Formula, Symmetry, Case, Method, Remark, Calculated band gap [eV], observed
PtIn2, Fm-3m, -, LDA (VWN), -, 0.00, -
triclinic GaSe2, P-1, -, HSE06+D3(BJ), -, 1.35, -
tetragonal AlGa2Sb3, I-4m2, +1.2% [100] uniaxial strain, GLLB-SC, -, 0.67, -
orthorhombic ordered Hg0.25Zn0.75Se, Amm2, -, HISS+SOC, -, 1.74, -
tetragonal PdSr2H4, I4/mmm, -, HSE06, -, 1.29, -
tetragonal Al4Ir6VTa, I4/mmm, -1.2% [001] uniaxial strain, r²SCAN, -, 0.00, -
monoclinic La2Mg3, C2/m, -, HSE06, -, 0.00, -
hexagonal Mg3N2, P6_3/mmc, -, LC-ωPBE, -, 7.84, "Mg3N2 (anti-bixbyite, Ia-3): band gap 2.8 eV"
Sc2Zr3Zn2, R3m, -, HISS, -, 0.00, -
Föppl-structure LiO, -, "(11-20) biaxial strain, ε = +1%", HSE06, -, 4.37, "unstrained LiO (P63/mmc): optical gap 3.0 eV (powder, 295 K, UV/Vis diffuse reflectance)"
tetragonal V3HfP2, I4mm, "(110) biaxial strain, ε = -1.5%", r²SCAN, -, 0.00, -
triclinic BiPS, P1, -, HSE06+D3(BJ), "doubtful: the cells may differ in a second way, such as a distortion that only some of them made, so their differences needn't come from the stated change", 0.98, -
tetragonal Nb3Ta2HfC6, P4mm, -, HSE06, -, 0.00, -
HgGa4P4Se, R3m, on the lattice of HgGa4As4Se, PBEsol, -, 0.21, -
hexagonal MgBaPH, P6_3mc, -, HSE06, -, 1.91, -
MgGaAlS3Te, P1, -, DD-r2SCANH, -, 3.83, -